Sn2Sb2Te5 [C2/m] by G₀W₀@HSE06 with spin-orbit coupling => inversion energy by G0W0 (negative if inverted) 0.00 eV, margin of the class by G0W0 0.00 eV
InAl2As3 [Imm2] by HSE06 => calculated least direct gap 1.89 eV, density 4.43 g/cm³
BaMn3Se4 [P3121] by r2SCAN => density 4.62 g/cm³, energy above competing phases 22 meV/atom, cohesive energy 4.02 eV/atom
La3Co8Tl2 [P-3m1] by r2SCAN (remark: the magnetic order is undecided) => largest atomic moment 1.74 μB, magnetisation 0.51 T, size of the spin polarisation at Fermi level 68 %, lead of parallel spins over the best other order 1 meV per magnetic atom
L21 Au2MnIn by PBEsol (remark: the magnetic order is undecided) => largest atomic moment 3.85 μB, magnetisation 0.66 T, size of the spin polarisation at Fermi level 30 %, lead of parallel spins over the best other order 1 meV per magnetic atom
Nb2SiO7 [P4/mbm] by r²SCAN+rVV10 => formation energy -2.71 eV per atom
antiperovskite Fe3RhN by r2SCAN => volume 11.3 Å³ per atom
C14H6N6Se [P1] by r²SCAN+D4 => formation energy 0.16 eV per atom
Na4SiTe4 [P-43m] by SCAN => volume 30.4 Å³ per atom
Li2FeF4 [P4/mmm] by r²SCAN+U => density 2.05 g/cm³, energy above competing phases 184 meV/atom
α-Bi2O3 by r²SCAN, at 300 K with vibrations => volume at 300 K with vibrations by r2SCAN 16.84 Å³ per atom [measured: volume = 16.47 Å³/atom (diffraction)]
W3Se6S4 [C2] by HSE06 => calculated band gap 2.02 eV